According to HSE06, Ba3CeCr2O9 in C2 has a calculated E_gap of 2.48 eV.
At the r2SCAN+U+rVV10 level, KVBrCl4 in C2/m shows a calculated E_gap of 1.06 eV.
At the HSE06 level, C8H10O3 in P-1 shows a calculated E_gap of 4.41 eV.
At the r2SCAN level, CmBN2 in R-3c shows a calculated E_gap of 2.61 eV.
At the r2SCAN level, Ba1 Ge5 in Imma shows a calculated E_gap of 0.00 eV.
According to HSE06, ordered Hg0.5Cd0.5O in R-3m has a calculated E_gap of 1.92 eV.
According to HSE06, LaAg5Te4 in Immm has a calculated E_gap of 0.64 eV.
According to HSE06, Au1 Na5 O2 Se1 in P4/mmm has a calculated E_gap of 2.82 eV.
According to HSE06, Fe3 O24 P6 Sb1 V2 in R3 has a calculated E_gap of 1.71 eV.
At the HSE06 level, Ca2 Mg1 Sb2 in P21/c shows a calculated E_gap of 1.34 eV.
When Al1 Ce1 Pd1 (P-62m) is measured, the band gap is 0 eV (a metal, no gap). At the r2SCAN level, Al1 Ce1 Pd1 in P-62m shows a calculated E_gap of 0.00 eV.
At the HSE06 level, NaPuO(PO4) in C2/c shows a calculated E_gap of 2.79 eV.
According to HSE06, Ba2 O6 Ta1 V1 in I4/mmm has a calculated E_gap of 2.03 eV.
At the HSE06 level, C14H11CdClN4S in P-1 shows a calculated E_gap of 2.97 eV.
According to HSE06, EuAlTeO6 in P312 has a calculated E_gap of 3.36 eV.
According to HSE06, As2 Co1 Y1 in P4/nmm has a calculated E_gap of 0.00 eV.
At the HSE06 level, Cl1 O3 Sm1 Ti1 in C2/m (remark: 4f levels left out) shows a calculated E_gap of 4.98 eV.
At the r2SCAN+rVV10 level, KMgCrSe3 in P21/m shows a calculated E_gap of 0.96 eV.
At the HSE06 level, As3 Be3 Sc1 in R-3 shows a calculated E_gap of 0.50 eV.
At the HSE06 level, F10 Na4 Pa1 in P4/m shows a calculated E_gap of 3.89 eV.
At the HSE06 level, Co1 Gd1 O6 Te1 in P-31c shows a calculated E_gap of 4.59 eV.
At the HSE06 level, Cu3 Ni4 O12 Zn1 in Im-3 shows a calculated E_gap of 0.00 eV.
At the HSE06 level, La6 S12 U1 in R-3 shows a calculated E_gap of 2.06 eV.
According to HSE06, ordered Mg0.75Zn0.25V2O4 in C2 has a calculated E_gap of 2.79 eV.